Simulation summary

Experimentally, Cs2SiF6 (Fm-3m) has a volume of 19.52 Å³/atom (diffraction). With DFT-PBEsol, we obtain for Cs2SiF6 (Fm-3m) a cell volume per atom of 19.2 Å³ per atom.
With DFT-r2SCAN, we obtain for the SrSbS<sub>2</sub>I (110) surface (No. 11) (12.6 Å thick) (remark: doubtful: the cells may differ in a second way, such as a distortion that only some of them made, so their differences needn't come from the stated change) a surface energy of 0.15 J/m².